Simulation summary

- tetragonal MgCdZn2O4 (P-42m), neutral Mg-on-Zn antisite defect (Mg_{Zn}), 32 atoms/cell: r2SCAN mean outward displacement of first-shell atoms from the defect site -0.009 Å, largest displacement magnitude among host-lattice atoms 0.015 Å
- CaWO4 (I41/a): PBEsol+SOC calculated largest gap near EF 3.968 eV, calculated energy gap between occupied and unoccupied states 3.968 eV
- monoclinic ZrTiSb2 (P2_1), neutral Zr vacancy defect (Vac_{Zr}), 32 atoms/cell: r2SCAN mean outward displacement of first-shell atoms from the defect site -0.022 Å, largest displacement magnitude among host-lattice atoms 0.155 Å
- monoclinic CdSnPSb (Cc): BLYP (remark: doubtful: it includes the strain energy of another functional's geometry) formation enthalpy -0.1 eV atom⁻¹
- tetragonal ZrCu2Si2 (I4/mmm): SevenNet-0 (machine-learned potential) bulk modulus K 134 GPa
- Ag4Au5Cu (P2/m): r2SCAN formation enthalpy -0.1 eV atom⁻¹
- NaTl2CrCl6 (P-3m1), (11-20) surface, 6.9 Å film: HISS total magnetic moment per atom 0.3 μB per atom
- Ta2AlC (R3m), (11-20) surface, 7.7 Å film: PBEsol vacuum work function 3.8 eV
- monoclinic CsZnAs (C2/m): LDA+U electron effective mass m* 0.18 m_0
- triclinic Rb4GeO4 (P-1): MACE-MPA-0 (machine-learned potential) Debye temperature from elastic constants 179.3 K
- orthorhombic Hf2TiMoN2 (Amm2), substitutional P impurity at the N site (P_{N}) (next to 4 Hf, 1 Mo and 1 Ti), 1 out of 8: r2SCAN DOS within ~0.4 eV of EF 0.544 states/eV per atom
- rhombohedral PrC3O6H3 (R3m), substitutional N impurity at the O site (N_{O}) (3-fold site), 1 out of 12: EV93 total magnetization of the cell 3 μB, largest local magnetic moment (spin contribution) 1.636 μB
- Co3Pd, film with its surfaces parallel to the (0001) planes, thickness of about 8 Å, with substitution of the outermost Pd by Cu: PBEsol+SOC total magnetic moment per atom 1.4 μB per atom
- LiScF4 (I41/a), Br substituting for F, 1 in 16: r2SCAN unit-cell edge length a 5.089 Å, length of lattice vector c 10.37 Å, mean nearest-neighbor distance dNN of the dopant site 2.446 Å, atomic volume change ΔΩ/Ω0 8.014 %
- RbKZnGe (Amm2): HSEsol calculated largest gap near EF 0.723 eV, calculated energy gap between occupied and unoccupied states 0.723 eV
- 6H-BaRuO3 (P63/mmc), Sn substituting for Ru (site 2 of 2), 1 in 6: LDA DOS within ~0.4 eV of EF 0.633 states/eV per atom
- magnesium metasilicate post-perovskite(110) surface (Cmcm), t_film = 7.7 Å: PBEsol surface energy per unit area 1.8 J/m²
- RbIn4I5, (100) film, about 11 Å thick ({310} on the underlying cubic axes), with Tl for the outermost In: r2SCAN E_vac − E_VBM 4.7 eV
- monoclinic Rb4RhO4 (C2/m): M06-SX strong-absorption onset (α = 10 μm⁻¹) 3.748 eV, 589 nm reflectivity 10.37 %, refractive index at 589 nm 1.950, extinction coefficient k at 589 nm 0.000, refractive index at 193 nm 1.853, extinction coefficient k at 193 nm 0.221
- orthorhombic lead(II,IV) oxide (Pbam), substitutional As impurity at the Pb site (As_{Pb}) (site 1 of 2), 1 out of 12: r2SCAN (remark: doubtful) unit-cell edge length a 6.908 Å
- rhombohedral CdZn2S3 (R3m), neutral S self-interstitial (S_{i}), 24 atoms/cell: r2SCAN largest displacement magnitude among host-lattice atoms 1.072 Å
- rhombohedral Ti2Te3 (R-3), substitutional P impurity at the Te site (P_{Te}), 1 out of 18: PBEsol DOS within ~0.4 eV of EF 0.697 states/eV per atom
- monoclinic Pt2Se3 (C2/m), neutral Se self-interstitial (Se_{i}), 30-atom simulation cell, Se-rich chemical potentials: r2SCAN+rVV10 (remark: doubtful: it includes the strain energy of another functional's geometry) defect formation energy 2.3 eV
- hexagonal LaGa2 (P6/mmm): WC calculated band gap 0.0 eV; vs expt.: band gap = 0 eV (a metal, no gap)
- Lu2NbVO8 (I-4m2): SCAN+rVV10 formation enthalpy -3.4 eV atom⁻¹
- ε-Fe5Al8, substitutional Co impurity at the Al site (Co_{Al}) (11-fold site), 1 out of 16: PBEsol+DMFT maximum long-time d-shell magnetic moment in the paramagnetic phase 1.965 μB, maximum short-time (τ = 0) d-shell moment 2.377 μB
- Au2AgIn2Sn (P-4m2), Ge substituting for Sn, 1 in 4: r2SCAN unit-cell edge length a 4.612 Å, length of lattice vector c 6.449 Å, mean distance between the dopant and its 10 nearest neighbours 3.044 Å, atomic volume change ΔΩ/Ω0 -1.321 %
- Heusler Co2MnGa, substitutional Al impurity at the Ga site (Al_{Ga}), 1 out of 8: GAM DOS within ~0.4 eV of EF 0.889 states/eV per atom, spin polarization P close to the Fermi level -18.78 %, total magnetization of the cell 39.11 μB, largest local magnetic moment (spin contribution) 3.129 μB
- tetragonal Ca4Pd2N (I4/mmm): HSE06 DOS within ~0.2 eV of EF 0.399 states/eV per atom
- hexagonal strontium telluride(10-10) surface (P6_3/mmc), t_film = 8.0 Å: HISS+SOC calculated band gap 3.0 eV; vs expt.: bulk SrTe (Fm-3m): smallest direct gap = 3.6 eV (optical spectroscopy)
- hexagonal ZrAuIn(11-20) surface (P6_3mc), t_film = 9.1 Å: r2SCAN DOS within ~0.2 eV of EF 0.823 states/eV per atom
- monoclinic Sr2AuCu (P2_1/m): PBEsol DOS within ~0.2 eV of EF 0.535 states/eV per atom